Simulation summary

hexagonal ordered Mg₀.₈₇₅Zn₀.₁₂₅ (P6̄m2), +1% [11̄00] uniaxial strain, lateral dimensions fixed by HSE06 → calculated band gap 0.0 eV
rhombohedral Ga₅Al₂As₄P₃ (R3m) by HSE06 → calculated band gap 2.0 eV
trigonal LiCaLuF₆ (P3), uniaxial strain ε = +1.6% along [11̄00] by r²SCAN → calculated band gap 8.5 eV
monoclinic ordered In₀.₄Ga₀.₆P₀.₈Sb₀.₂ (Cm), uniaxial strain ε = +2.4% along [010] by HSE06 → calculated band gap 1.5 eV
tetragonal Ag₂ScGaS₄ (I4̄2m) by HSE06 → calculated band gap 2.5 eV
trigonal Sr₃Al₃Si₂SbO₁₄ (P321), (0001) plane strained biaxially by +1.5%, remaining dimensions unchanged by r²SCAN → calculated band gap 4.7 eV
tetragonal Pb₂LiCuS₂F₂ (P4̄m2), -2.4% equibiaxial strain in (001) by HSE06 → calculated band gap 2.1 eV
half-Heusler TbNiBi by HSE06 → calculated band gap 0.3 eV
monoclinic CuAl₆ (C2/m), at a pressure of 5 GPa by HSE06 → calculated band gap 0.0 eV
GeH2F2 (C2/m) by HSE06 → calculated band gap 3.8 eV
orthorhombic Co₃Mo₃Pt₂ (Pmm2) by SOGGA → calculated band gap 0.0 eV
monoclinic MgVF₆ (C2/m), -1% equibiaxial strain in (100) by r²SCAN → calculated band gap 0.7 eV
orthorhombic C₄H₆I₂N₂Zn (Cmcm) by LDA → calculated band gap 3.7 eV
Ga5AlP2As4 (Pmm2), +1.8% shear strain between [010] and [001] by HSE06@PBE → calculated band gap 1.8 eV
Nb2Cr2CN2 (Imm2) by HISS → calculated band gap 0.0 eV
rhombohedral CsCrTe₂ (R3m), at a pressure of 1.5 GPa by GGA-PBEsol → calculated band gap 0.6 eV
scheelite-type LaAsO₄, same cell size and shape as LaSbO₄ by HSE06 → calculated band gap 5.8 eV
NbIrCuAl (P42/mmc) by GGA-PBEsol → calculated band gap 0.0 eV
RbCl2 (I4/mmm) by AM05 → calculated band gap 2.4 eV
1T-TiTe₂ (P3̄m1), uniaxial strain ε = -0.5% along [112̄0] by HISS → calculated band gap 0.0 eV [experimental value: unstrained TiTe2 (P-3m1): band gap = 0 eV (metallic, no gap)]
trigonal SnGeS₃ (P3̄1m) by TASK → calculated band gap 0.0 eV [experimental value: SnGeS3 (monoclinic): band gap = 2.23 eV]
monoclinic Pd₄Ag₃Sn₂ (C2/m), same cell size and shape as Pd₄Cu₃Sn₂ by vdW-DF-cx → calculated band gap 0.0 eV
orthorhombic KLaHf₂O₆ (Amm2), at a pressure of 7.5 GPa by HSE06@PBE → calculated band gap 5.3 eV
rhombohedral PbSnO₃ (R3̄) by DD-RSH-CAM → calculated band gap 4.7 eV [experimental value: PbSnO3 (Fd-3m): band gap = 2.8 eV (powder, UV-vis diffuse reflectance)]
tetragonal LuPt₃Ge (P4mm) by r²SCAN → calculated band gap 0.0 eV
SrCuSF (P4/nmm), -3.6% uniaxial strain along [001] by MS2 → calculated band gap 2.0 eV [experimental value: unstrained SrCuSF (P4/nmm): band gap = 3.1 eV]
cubic ScPd₂Sb (Fm3̄m) by HSE06 → calculated band gap 0.0 eV
trigonal Sr₃Al₃Ge₂TaO₁₄ (P321) by HSE06 → calculated band gap 5.9 eV
C16H48Ge4Al2P2 (P-1) by rVV10 → calculated band gap 3.8 eV
gamma-CsPbI3 (Pnma) by GGA-PBEsol → calculated band gap 2.4 eV
phenanthrene (C₁₄H₁₀), at a pressure of 3 GPa by LDA → calculated band gap 2.5 eV
monoclinic MgIn₂Se₂Te₂ (C2), (001) plane strained biaxially by -3.6%, remaining dimensions unchanged by OFR2 → calculated band gap 1.2 eV